Computed values

formula, symmetry, functional, remark, result, lab value
perovskite YTiO3, #62, r²SCAN+U, -, largest atomic moment 0.68 μB; magnetisation 0.20 T; lead of parallel spins over the best other order 5 meV per magnetic atom, "ordered moment 0.77 μB (powder, for Ti, low temperature, neutron diffraction), net moment 0.168 μB/atom (in a field of 7 T along the easy axis, at 5 K, by SQUID magnetometry, on a single crystal)"
CuMg5O6, #12, r²SCAN+U, -, largest atomic moment 0.69 μB; magnetisation 0.00 T; lead of parallel spins over the best other order -1 meV per magnetic atom, -
MgMnB2O5, #2, r²SCAN+U, -, largest atomic moment 4.14 μB; magnetisation 0.00 T; lead of parallel spins over the best other order -14 meV per magnetic atom, -
HfVF6, #225, PBE0, -, largest atomic moment 2.29 μB; magnetisation 0.00 T; lead of parallel spins over the best other order -1 meV per magnetic atom, -
V2Fe4GeSi, #166, r²SCAN, -, largest atomic moment 1.67 μB; magnetisation 0.00 T; size of the spin polarisation at Fermi level 0.00 %; lead of parallel spins over the best other order -85 meV per magnetic atom, -
La8Cu7O19, #2, r²SCAN+U, -, largest atomic moment 0.63 μB; magnetisation 0.00 T; lead of parallel spins over the best other order -100 meV per magnetic atom, -
AlTi2O4, #227, r²SCAN, -, largest atomic moment 0.69 μB; magnetisation 0.00 T; size of the spin polarisation at Fermi level 0.00 %; lead of parallel spins over the best other order -25 meV per magnetic atom, -
Mo3FeNi2N, #227, r²SCAN, -, largest atomic moment 3.04 μB; magnetisation 0.63 T; size of the spin polarisation at Fermi level 9 %; lead of parallel spins over the best other order 15 meV per magnetic atom, -
Er2Mo2O7, P21, r²SCAN+U, 4f moments left out; the magnetic order is undecided, largest atomic moment 1.08 μB; magnetisation 0.35 T; lead of parallel spins over the best other order 0.0 meV per magnetic atom, -
Gd7Mo7O30, #148, r²SCAN+U, the magnetic order is undecided, largest atomic moment 6.92 μB; magnetisation 0.99 T; lead of parallel spins over the best other order -5 meV per magnetic atom, -
Sr3Eu3Mg2Si4O16, P2/c, r²SCAN, the magnetic order is undecided, largest atomic moment 6.79 μB; magnetisation 0.69 T; lead of parallel spins over the best other order 0.0 meV per magnetic atom, -
Mn2Si, P63/mmc, r²SCAN, -, largest atomic moment 3.23 μB; magnetisation 1.86 T; size of the spin polarisation at Fermi level 34 %; lead of parallel spins over the best other order 36 meV per magnetic atom, -
Ti4VN5, #87, r²SCAN, -, largest atomic moment 1.43 μB; magnetisation 0.00 T; size of the spin polarisation at Fermi level 0.00 %; lead of parallel spins over the best other order -69 meV per magnetic atom, -
Ag2MnO3, #12, r²SCAN, -, largest atomic moment 2.55 μB; magnetisation 0.00 T; lead of parallel spins over the best other order -23 meV per magnetic atom, -
BiVWO6, #33, r²SCAN+U, -, largest atomic moment 1.49 μB; magnetisation 0.21 T; lead of parallel spins over the best other order 3 meV per magnetic atom, -
YHg2, #191, r²SCAN, -, largest atomic moment 0.14 μB; magnetisation 0.04 T; size of the spin polarisation at Fermi level 32 %; lead of parallel spins over the best other order 9 meV per magnetic atom, -